Calculated properties

[r2SCAN+rVV10] HgZn2Te2S [Cmc21]: volume = 27 Å³/atom
[DFT (PBEsol)] Ta₁₆CrMg₇O₄₈ [Fmmm, No. 69]: volume = 11 Å³/atom
[DFT (r2SCAN)] GaFe₂Y [Pmma, No. 51]: volume = 17 Å³/atom
[DFT (r2SCAN)] SnGeTe₃ [P2₁/c, No. 14]: volume = 35 Å³/atom
[DFT (r2SCAN)] Rh₃₆Ni₂₃CoLa₁₂ [P-6m2, No. 187]: volume = 16 Å³/atom
[DFT (r2SCAN)] MgB₉N [R-3m, No. 166]: volume = 8 Å³/atom; vs lab value: volume 7.96 Å³/atom (293 K, diffraction)
[r2SCAN+rVV10] Ge3As2Te6 [R-3m]: volume = 27 Å³/atom
[DFT (r2SCAN)] OsTcZr₂ [Fm-3m, No. 225]: volume = 18 Å³/atom
[DFT (r2SCAN)] PtPd₅Si [P4/mmm, No. 123]: volume = 15 Å³/atom
[r2SCAN+rVV10] InNi₄Sb₁₂ [Im-3, No. 204]: volume = 23 Å³/atom
[PBE0] Sn₇Ti₈ZnF₄₈ [Fm-3m, No. 225]: volume = 19 Å³/atom
[r2SCANh] V₇RhAg₈F₄₈ [R-3, No. 148]: volume = 14 Å³/atom
[DFT (r2SCAN)] Na2MgSiO4 [Pc]: volume = 13 Å³/atom; vs lab value: volume 12.65 Å³/atom (diffraction)
[DFT (r2SCAN)] TbSe₂ [P2₁/c, No. 14]: volume = 23 Å³/atom
[DFT (r2SCAN)] Ac2Ni2Hg [Cmmm]: volume = 25 Å³/atom
[r2SCAN+rVV10] ordered Mg₀.₂₅Cd₀.₅Zn₀.₂₅Te [I-42m, No. 121], NSP calculation: volume = 33 Å³/atom
[r2SCAN+rVV10] Mg₂PN₃ [Cmc2₁, No. 36]: volume = 11 Å³/atom; vs lab value: volume 10.87 Å³/atom (diffraction)
[HSEsol] ordered InAsSe₀.₁₂₅S₃.₈₇₅ [P1, No. 1]: volume = 25 Å³/atom
[DFT (r2SCAN)] zircon-type YAsO₄ [I4₁/amd, No. 141]: volume = 13 Å³/atom; vs lab value: volume 12.40 Å³/atom (diffraction)
[DFT (r2SCAN)] V₂Mg₃O₈ [R-3m, No. 166]: volume = 11 Å³/atom
[DFT (LDA)] ZrMgN₂ [I4₁/amd, No. 141]: volume = 11 Å³/atom
[DFT (r2SCAN)] SrZn2 [Imma]: volume = 23 Å³/atom; vs lab value: volume 24.28 Å³/atom (diffraction)
[r2SCAN+rVV10] Hg3TeS2 [Imm2]: volume = 28 Å³/atom
[DFT (LDA)] TaFeSi [Pnma]: volume = 13 Å³/atom
[r2SCAN+U] Al₄Mn₁₃Sb₂Si₂O₂₈ [C2/m, No. 12]: volume = 12 Å³/atom; vs lab value: volume 11.74 Å³/atom (diffraction)
[DFT (r2SCAN)] Zn24PaV15O64 [Cm]: volume = 11 Å³/atom
[r2SCAN+rVV10] GaMg₂AgTe₄ [I-42m, No. 121]: volume = 32 Å³/atom
[DFT (PBEsol)] ZnPt₂Sr₃ [Pnma, No. 62]: volume = 27 Å³/atom
[DFT (r2SCAN)] AuO [F-43m, No. 216]: volume = 16 Å³/atom
[PBE0] SnTi₈Ca₃F₄₀ [Cm, No. 8]: volume = 16 Å³/atom
[DFT (r2SCAN)] andalusite (Al₂SiO₅): volume = 11 Å³/atom; vs lab value: volume 10.69 Å³/atom (diffraction)
[r2SCAN+rVV10] Fe₂Bi₅O₁₂ [C2/m, No. 12]: volume = 14 Å³/atom